DFT results

1. galena (PbS) in Fm-3m: revTPSS V/N 26.6 Å3/atom; vs experiment: volume 26.15 Å³/atom (diffraction)
2. cubic cesium silver bismuth chloride, -1.2% biaxial strain in the (111) plane: DFT-PBE V/N 32.4 Å3/atom; vs experiment: unstrained Cs2AgBiCl6 (Fm-3m): volume 31.43 Å³/atom (293 K, diffraction)